Formula & Space group & Case & Functional & Volume [Å³/atom] & experimental value \\
\hline
Ag2Al2Se3S & C2 & - & DFT-PBEsol & 23.1 & - \\
Ti$_2$Ga & P$\bar{6}$2m, hexagonal & - & DFT (LDA) & 15.5 & Ti2Ga (P63/mmc): volume 16.15 Å³/atom (diffraction) \\
VSi2 & Fddd & -0.5% biaxial strain in the (100) plane & AM05 & 12.3 & unstrained VSi2 (P6422): volume 12.82 Å³/atom (diffraction) \\
antifluorite lithium telluride & - & - & DFT-r2SCAN & 22.8 & volume 22.93 Å³/atom (diffraction) \\